DFT results

Crystal  Space group  System  Theory  Remark  Result  measured
PbRuO3  Pm-3m, #221  -  DFT-r2SCAN  doubtful  volume per atom 12.4 A^3/atom  -
Mg3PH3  Pm-3m, #221  -  DFT (LDA)  without LO-TO splitting  ω_max(Γ) 629 cm-1  -
erbium dialuminide  Fd-3m, #227  -  DFT-PBEsol  -  largest on-site spin moment 2.482 μB  ordered moment 8.8 μB (for Er, neutron diffraction)
HfNF  P-1, #2  -  DFT-PBE  -  distance from F to its farthest first-shell neighbor 2.485 Å  -
2H-copper gallium oxide  P63/mmc, #194  (0001) biaxial strain, ε = -0.8%  GW (G₀W₀@PBEsol)  -  computed minimum vertical band gap 2.677 eV  unstrained CuGaO2 (Pna21): band gap 1.47 eV (powder, diffuse reflectance absorption edge)
MgZnGa4N4F4  F-43m, #216  -  SevenNet-0 (machine-learned potential)  -  Hill-averaged shear modulus GH 17.12 GPa; Young's modulus (Voigt–Reuss–Hill average) 48.72 GPa; c11 109.4 GPa; c12 102.6 GPa; c44 42.31 GPa; νH 0.423  -
MoPtNi  Imm2, #44  under uniaxial strain of +2% in the [001] direction  DFT-PBEsol  -  volume per atom 13.6 A^3/atom  -
BaSrHf2O6  Fm-3m, #225  (111) biaxial strain, ε = +0.5%  DFT-PBE  -  computed bandgap 3.57 eV  -
TiGeSi2N4O2  P1, #1  under uniaxial strain of +2% in the [010] direction  PET-OMAD-S (machine-learned potential)  -  volume per atom 13.6 A^3/atom  -
ferroelectric orthorhombic hafnia  -  -  PET-MAD-S 1.6 (machine-learned potential)  -  E − E(P21/c) 21.95 meV/atom  -
Ti3VSi2Ge2  Pmmm, #47  at 8 gigapascals  revPBE  -  mean density of states in a window of roughly ±0.2 eV centred on EF 0.637 states/eV per atom  -
CsMoF3  Pm-3m  -  DFT-PBEsol  -  volume per atom 15.7 A^3/atom  -